Formula & Space group & System & Functional & Remark & Result & expt. \\
\hline
orthorhombic Ba2BiTaO6 & Pmm2 & - & rev-vdW-DF2 & - & V/N 18 Å³/atom & - \\
alpha-BeSO4 & - & [110] axis strained by -3%, remaining dimensions unchanged & HSE06+D3(BJ) & - & calculated electronic band gap 9.1 eV & - \\
CsBr & Fm-3m & on the lattice of CsCl & DFT-LDA & without LO-TO splitting & maximum zone-center phonon frequency (no LO-TO splitting) 111 cm^-1 & unstrained CsBr (Pm-3m): highest zone-centre phonon 76.39 cm⁻¹ (measured phonon dispersion) \\
hexagonal NbMoSe4 & P-6m2 & - & PBE+D3(BJ) & - & N(E) within ~0.2 eV of E_F 0.466 states/eV per atom; orientationally averaged unscreened plasma frequency 2.058 eV; bare in-plane plasma frequency ω_p,ab 2.456 eV; free-carrier plasma energy in the c direction 0.801 eV; directionally averaged resistivity–mean free path product 30.48 10⁻¹⁶ Ω m²; ρ_0λ within the basal plane 21.55 10⁻¹⁶ Ω m² & - \\
monoclinic Ti2NbTa2C5 & C2/m & - & DFT (PBE) & - & cell length a 10.38 Å; cell length b 3.135 Å; lattice parameter c 7.665 Å; D_calc 9.347 g/cm3; nearest-neighbor distance averaged over all atoms 2.183 Å; angle between the a and c axes of the conventional cell 119.6 ° & - \\
triclinic CdHg5S6 & P1 & - & DFT (r2SCAN) & doubtful & formation energy -0.3 eV per atom & - \\
δ-LiV2O5 & - & - & MACE-MPA-0 (machine-learned potential) & - & V/N 13 Å³/atom & volume 12.53 Å³/atom (diffraction) \\
hexagonal ZrNiAl & P-62m & +2% (11-20) biaxial strain & DFT (PBE) & - & cell length a 6.953 Å; lattice parameter c 3.600 Å; D_calc 5.964 g/cm3; nearest-neighbor distance averaged over all atoms 2.586 Å; minimum first-shell distance around Al 2.450 Å; longest Al bond length in the first coordination shell 3.079 Å & unstrained ZrNiAl (P-62m): a = 6.915 Å (X-ray diffraction) \\
cubic Tb6Mn23P & Fm-3m & - & DFT (PBE) & - & formation energy 0.0 eV per atom & - \\
tetragonal ordered Hf0.5Zr0.5O2 & P-4m2 & -0.75% (001) biaxial strain & PET-MAD-S 1.6 (machine-learned potential) & - & strain energy 2.336 meV per atom; mean biaxial stress (tension positive) -4.500 GPa & - \\
monoclinic MgSn2GeO4 & Cm & - & rev-vdW-DF2 & - & cell length a 4.824 Å; cell length b 4.491 Å; lattice parameter c 11.44 Å; D_calc 5.416 g/cm3; nearest-neighbor distance averaged over all atoms 2.027 Å; angle between the a and c axes of the conventional cell 99.90 ° & - \\
rutile (TiO2) & - & at 3 gigapascals & PW91 & - & hole effective mass m_h* harmonically averaged over directions 2.736 mₑ & TiO2 (anatase, I41/amd) at ambient pressure: hole mass 0.8 m_e (298 K) \\
orthorhombic ZnSiN2 & Pna21 & +1% biaxial strain in the (001) plane, other dimensions held & TPSS & - & hole effective mass m_h* harmonically averaged over directions 1.119 mₑ & - \\
orthorhombic PHF2 & P212121 & -1% (001) biaxial strain & r2SCAN+D3(BJ) & - & V/N 12 Å³/atom & - \\
cubic AuSn3 & Pm-3m & - & DFT (PBE) & - & V/N 25 Å³/atom & - \\
cubic ordered Cd0.25Zn0.75Se & P-43m & lattice fixed to that of CdZn3S4 & DFT-LDA & - & CBM effective mass 0.10 mₑ & - \\
Ni4Zn2Ga7 & C2/m & - & DFT (PBE) & - & largest on-site spin moment 0.000 μB & - \\
InGaPAs & P3m1 & at 1 GPa & GFN1-xTB (tight binding) & without LO-TO splitting & maximum zone-center phonon frequency (no LO-TO splitting) 327 cm^-1 & - \\
K2PtI6 & Fm-3m & - & DFT (PBE) & doubtful & hole effective mass m_h* harmonically averaged over directions 0.858 mₑ & - \\
α-WO3 & P4/nmm & biaxially strained by +1.5% in the (001) plane, cell otherwise fixed & DFT-LDA & doubtful & hole effective mass m_h* harmonically averaged over directions 1.722 mₑ & - \\
cubic ordered Sc0.25Al0.75N & Pm-3m & - & DFT-LDA & doubtful: it includes the strain energy of another functional's geometry & formation energy -1.6 eV per atom & - \\
ordered MoSe1.75S0.25 & - & freestanding sheet & DFT (PBEsol) & - & CBM effective mass 0.68 mₑ & - \\
monoclinic Sr2ScBiO6 & C2/c & - & DFT (PBEsol) & - & lowest optical phonon frequency at Γ (imaginary shown as negative) -87.70 cm^-1 & - \\
orthorhombic HfGeSi2O8 & Immm & - & LAK & - & hole effective mass m_h* harmonically averaged over directions 1.562 mₑ; G_Hill 143.8 GPa; VRH Young's modulus 365.5 GPa; isotropic Poisson ratio (VRH) 0.271; polycrystalline P-wave velocity 8.487 km s⁻¹ & - \\
bcc Nb & - & - & EAM (force field) & - & V/N 18 Å³/atom & volume 18.07 Å³/atom (diffraction) \\
HfTiSnSiO8 & I-4m2 & at 12 GPa & SevenNet-0 (machine-learned potential) & - & V/N 11 Å³/atom & - \\
tetragonal ordered W0.75Mo0.25O3 & I4mm & +1.5% (100) biaxial strain & PET-OMat-S (machine-learned potential) & - & strain energy 8.666 meV per atom; mean biaxial stress (tension positive) 6.147 GPa & - \\
rhombohedral BaTiO3 & - & biaxially strained by +2.4% in the (0001) plane, cell otherwise fixed & DFT (PBE) & without LO-TO splitting & maximum zone-center phonon frequency (no LO-TO splitting) 538 cm^-1 & unstrained BaTiO3 (R3m): highest zone-centre phonon 522 cm⁻¹ (single crystal, Raman scattering) \\
trigonal GeSi5C6 & P3m1 & - & DFT (PBEsol) & - & D_calc 3.697 g/cm3; nearest-neighbor distance averaged over all atoms 1.896 Å; cell length a 3.111 Å; lattice parameter c 15.28 Å; mean bond length between the Ge site and its 4 nearest neighbours 1.948 Å & - \\
orthorhombic BaZrNi8Sn2 & Cmmm & - & MACE-MPA-0 (machine-learned potential) & - & formation energy -0.1 eV per atom & - \\
hexagonal NbC & P63/mmc & lattice fixed to that of NbN & DFT (PBEsol) & - & N(E) within ~0.2 eV of E_F 0.560 states/eV per atom; average band velocity magnitude at E_F 4.263 10⁵ m/s & - \\
orthorhombic ZrHf2Si2Ge & Cmmm & at 15 gigapascals & DFT (r2SCAN) & - & N(E) within ~0.2 eV of E_F 0.363 states/eV per atom & - \\